monoclinic Pt3TiSe8 (C2/m) by r2SCAN+D3(BJ) -> atomic volume 22 Å³/atom
beta-Si3N4 (P63/m) by GGA-PBEsol -> atomic volume 10 Å³/atom [observed: volume 10.39 Å³/atom (200 K, diffraction)]
Janus SnSSe by PBE+D3(BJ) (remark: doubtful) -> atomic volume 24 Å³/atom
monoclinic Zn6Cd2S6TeSe (Pm), under biaxial strain of +2% in the (100) plane by PET-OMAD-S (machine-learned potential) -> atomic volume 23 Å³/atom
rhombohedral AlInN2 (R-3m) by PET-MAD-S 1.6 (machine-learned potential) -> atomic volume 10 Å³/atom
w-BN (P63mc), under uniaxial strain of +3% in the [11-20] direction by MACE-MPA-0 (machine-learned potential) -> atomic volume 6 Å³/atom [observed: unstrained BN (F-43m): volume 5.91 Å³/atom (diffraction)]
tetragonal Ti2BaSb2S (P4/mmm), under uniaxial strain of -0.8% in the [001] direction by GGA-PBEsol -> atomic volume 24 Å³/atom
rhombohedral SbBPAs (R3m) by r2SCAN+rVV10 -> atomic volume 19 Å³/atom
orthorhombic Zr3HfS8 (Amm2) by SevenNet-0 (machine-learned potential) -> atomic volume 21 Å³/atom
SnIBr (P4/nmm) by PET-OMat-S (machine-learned potential) -> atomic volume 37 Å³/atom
trigonal VFeAs2 (P-3m1) by PET-OMat-S (machine-learned potential) -> atomic volume 15 Å³/atom
orthorhombic Ti8CN3 (C222), under biaxial strain of +2% in the (001) plane by GFN1-xTB (tight binding) -> atomic volume 13 Å³/atom